Computed values

Compound & Space group & System & measured & Method & Remark & Result \\
\hline
L12 Pt3Zn & Pm-3m & +2% uniaxial strain along [001] & - & GGA-PBEsol & - & density 18.49 g/cm³; mean distance to the nearest neighbour 2.719 Å; shortest distance from Pt to its first shell of neighbours 2.719 Å; longest distance from Pt to its first shell of neighbours 2.757 Å; mean transverse strain -0.768 % \\
VCoNiSi6 & I4mm & - & - & GGA-PBE & - & density 4.526 g/cm³; mean distance to the nearest neighbour 2.342 Å; lattice constant a 3.623 Å; lattice constant c 18.84 Å; mean distance from the V site to its 8 nearest neighbours 2.553 Å \\
Fe3Mn5Pt8 & Amm2 & - & - & GGA-PBEsol & not the ground state & density 14.89 g/cm³; mean distance to the nearest neighbour 2.665 Å; lattice constant a 2.769 Å; lattice constant b 5.554 Å; lattice constant c 29.05 Å; mean distance from the Mn site to its 12 nearest neighbours 2.712 Å \\
murashkoite (iron monophosphide) & - & - & density = 6.07 g/cm³ (orthorhombic), a = 5.197, b = 3.099, c = 5.794 Å (orthorhombic MnP-type, 300 K, Pnma setting, diffraction, on the paper's own axes) & GGA-PBEsol & - & density 6.575 g/cm³; mean distance to the nearest neighbour 2.207 Å; lattice constant a 5.104 Å; lattice constant b 3.007 Å; lattice constant c 5.716 Å; mean distance from the P site to its 6 nearest neighbours 2.264 Å \\
PbZnCl$_6$ & R$\bar{3}$ & - & - & GGA-PBE & - & density 3.901 g/cm³; mean distance to the nearest neighbour 2.501 Å; lattice constant a 6.442 Å; lattice constant c 17.24 Å; mean distance from the Pb site to its 6 nearest neighbours 2.613 Å \\
Na$_2$KBN$_2$ & I4/mmm & - & a = 4.236, c = 10.301 Å (X-ray powder diffraction) & r²SCAN & - & density 2.271 g/cm³; mean distance to the nearest neighbour 1.978 Å; lattice constant a 4.202 Å; lattice constant c 10.26 Å; mean distance from the Na site to its 4 nearest neighbours 2.430 Å \\
TiN & P63/mmc & - & TiN (Fm-3m): density = 5.43 g/cm³ (theoretical (fully dense) value) & DFT-LDA & - & density 5.645 g/cm³; mean distance to the nearest neighbour 2.090 Å; lattice constant a 2.890 Å; lattice constant c 5.031 Å; mean distance from the Ti site to its 6 nearest neighbours 2.090 Å \\
Al$_3$PAsSb & P3m1 & - & - & GGA-PBEsol & - & density 3.550 g/cm³; mean distance to the nearest neighbour 2.450 Å; lattice constant a 4.076 Å; lattice constant c 10.03 Å; mean distance from the Al site to its 4 nearest neighbours 2.503 Å \\
NiNbHf$_2$Si$_4$ & Pm & - & - & GGA-PBE & - & density 8.231 g/cm³; mean distance to the nearest neighbour 2.473 Å; lattice constant a 5.113 Å; lattice constant b 3.754 Å; lattice constant c 6.615 Å; β of the conventional cell 99.38 ° \\
Sn$_2$Co$_2$Cu$_3$Ag & R3m & - & - & GGA-PBEsol & - & density 9.676 g/cm³; mean distance to the nearest neighbour 2.555 Å; lattice constant a 4.243 Å; lattice constant c 21.59 Å; mean distance from the Co site to its 14 nearest neighbours 2.825 Å \\
Ti$_3$W$_4$Ta & Cmmm & - & - & r²SCAN & - & density 13.40 g/cm³; mean distance to the nearest neighbour 2.729 Å; lattice constant a 3.179 Å; lattice constant b 4.547 Å; lattice constant c 18.17 Å; mean distance from the Ti site to its 8 nearest neighbours 2.785 Å \\
TaW$_2$Si$_3$ & Cm & - & - & r²SCAN & - & density 11.80 g/cm³; mean distance to the nearest neighbour 2.539 Å; lattice constant a 9.028 Å; lattice constant b 3.311 Å; lattice constant c 6.138 Å; β of the conventional cell 104.0 ° \\
CoMoTi$_2$ & P2/m & - & - & GGA-PBE & - & density 7.163 g/cm³; mean distance to the nearest neighbour 2.577 Å; lattice constant a 2.754 Å; lattice constant b 4.141 Å; lattice constant c 5.142 Å; β of the conventional cell 97.75 ° \\
beta-strontium bromide & - & - & SrBr2 (P4/n): density = 4216 kg/m³ (297 K) & GGA-PBE & - & density 3.975 g/cm³; mean distance to the nearest neighbour 3.226 Å; lattice constant a 7.450 Å; mean distance from the Br site to its 4 nearest neighbours 3.226 Å \\
CdBaF$_2$Cl$_2$ & R$\bar{3}$m & - & - & GGA-PBEsol & - & density 4.165 g/cm³; mean distance to the nearest neighbour 2.454 Å; lattice constant a 4.968 Å; lattice constant c 20.07 Å; mean distance from the Cd site to its 2 nearest neighbours 2.360 Å \\
TiHfPbMgO$_6$ & Amm2 & at 6 GPa & - & r²SCAN & - & density 7.099 g/cm³; mean distance to the nearest neighbour 1.975 Å; mean distance from the Mg site to its 4 nearest neighbours 2.096 Å \\
In$_2$B$_2$P$_3$As & Pmm2 & - & - & GGA-PBEsol & - & density 4.803 g/cm³; mean distance to the nearest neighbour 2.171 Å; lattice constant a 3.562 Å; lattice constant b 7.262 Å; lattice constant c 5.601 Å; mean distance from the B site to its 4 nearest neighbours 2.086 Å \\
In2AlN3 & Imm2 & - & - & r²SCAN & - & density 6.046 g/cm³; mean distance to the nearest neighbour 1.981 Å; lattice constant a 3.360 Å; lattice constant b 10.17 Å; lattice constant c 4.800 Å; mean distance from the N site to its 4 nearest neighbours 2.077 Å \\
cobalt disilicide (CoSi$_2$) & P6/mmm & - & CoSi2 (cubic, Fm-3m): density = 4.95 g/cm³ & GGA-PBE & - & density 5.095 g/cm³; mean distance to the nearest neighbour 2.435 Å; lattice constant a 4.168 Å; lattice constant c 2.493 Å; shortest distance from Co to another atom 2.493 Å \\
ordered In$_{0.8}$Al$_{0.2}$P & R3m & - & - & GGA-PBE & - & density 4.218 g/cm³; mean distance to the nearest neighbour 2.513 Å; lattice constant a 4.148 Å; lattice constant c 50.83 Å; mean distance from the P site to its 4 nearest neighbours 2.541 Å \\
B20 nickel monosilicide & P2$_1$3 & uniaxial strain ε = +2.4% along [001] & unstrained NiSi (orthorhombic, Pnma): density = 5.92 g/cm³ (theoretical density) & GGA-PBEsol & - & density 6.438 g/cm³; mean distance to the nearest neighbour 2.347 Å; shortest distance from Ni to its first shell of neighbours 2.347 Å; longest distance from Ni to its first shell of neighbours 2.443 Å; mean transverse strain -1.028 % \\
ordered AlIn$_{0.5}$Ga$_{0.5}$Se$_3$ & R3 & - & - & GGA-PBE & - & density 5.220 g/cm³; mean distance to the nearest neighbour 2.575 Å; lattice constant a 6.628 Å; lattice constant c 17.86 Å; mean distance from the Se site to its first shell of neighbours 2.624 Å \\
cesium tin fluoride (CsSnF$_3$) & Pm$\bar{3}$m & - & - & GGA-PBE & - & density 4.615 g/cm³; mean distance to the nearest neighbour 2.602 Å; lattice constant a 4.807 Å; mean distance from the Sn site to its 6 nearest neighbours 2.403 Å \\
fluorite-type stannic oxide & - & - & SnO2 (tetragonal, P42/mnm): density = 6950 kg/m³, or 6.95 g/cm³ (293 K) & GGA-PBEsol & doubtful & density 7.592 g/cm³ \\